Calculated properties

GGA-PBEsol predicts that Ga2Se2Te [I41md] (-0.75% biaxial strain in the (001) plane) has a hole mass (harmonic mean over directions) of 0.360 m_e, an energy relative to the unstrained cell of 0.743 meV/atom and a mean in-plane stress, positive in tension of -0.469 GPa.

GGA-PBEsol predicts that SrCu3O4 [P4/mmm] has a density of states within about 0.2 eV of the Fermi level of 0.333 states/eV per atom and a largest spin moment on one atom of 0.340 μB.

r2SCAN+D3(BJ) gives C₁₂H₁₀Cl₂HgN₂O₄ [#2] (at 0.5 GPa) a volume of 10.7 Å³/atom. In the lab, C12H10Cl2HgN2O4 (P-1) at ambient pressure shows a volume of 11.63 Å³/atom (298 K, diffraction).

rVV10 predicts that C₅H₁₃N₃O₃ [#2] (+2% biaxial strain in the (001) plane) has an energy relative to the unstrained cell of 0.746 meV/atom and a mean in-plane stress, positive in tension of 0.799 GPa.

GAM predicts that Ga₂Sb₄N₃P₃ [#156] has an energy of formation of 0.38 eV/atom.

r²SCAN predicts that CoPt₃Ni₂V₃ [#44] has a calculated band gap of 0.00 eV.

HSE06+D3(BJ) predicts that Cu₂TeBr₆ [#148] has a mean electron mass of 0.65 m_e.

BLYP gives PbAu2SiSe4 [I222] (on the lattice of BaAu2SiSe4) a hole mass (harmonic mean over directions) of 0.664 m_e.

GGA-PBEsol predicts that VPd₅As [#123] has a volume of 15.1 Å³/atom.

r2SCAN+rVV10 predicts that NbWSe₄ [#8] has a volume of 21.3 Å³/atom.

r2SCAN+D3(BJ) gives ZrSn₂S₄Se₂ [#8] (+2.4% uniaxial strain along [010]) a mean electron mass of 0.62 m_e.

MS2 predicts that Ga2F3 [C2/m] (remark: doubtful) has a hole mass (harmonic mean over directions) of 1.704 m_e.

HSE06+D3 predicts that TeAsI [#11] (+2.4% biaxial strain in the (100) plane) has a lattice constant a of 6.825 Å, a lattice constant b of 4.128 Å, a lattice constant c of 7.214 Å, a density of 5.385 g/cm³, a mean distance to the nearest neighbour of 2.794 Å and a shortest distance from As to its first shell of neighbours of 2.677 Å.

HSE03 gives Pt₄Cu₂Se₃S₃ [#156] a volume of 18.5 Å³/atom.

MACE-MPA-0 (machine-learned potential) gives Cd5MgS5Te [P3m1] a shear modulus (Hill average) of 13.51 GPa, a Young's modulus (Hill average) of 36.90 GPa, an elastic constant C11 of 62.84 GPa, an elastic constant C12 of 38.89 GPa, an elastic constant C13 of 32.75 GPa and an elastic constant C33 of 76.49 GPa.

GGA-PBEsol gives Ca₂Zn₇Al [#115] (remark: doubtful: the k-mesh, or the interpolation on it, may be too coarse) a lattice constant a of 4.032 Å and a lattice constant c of 11.20 Å.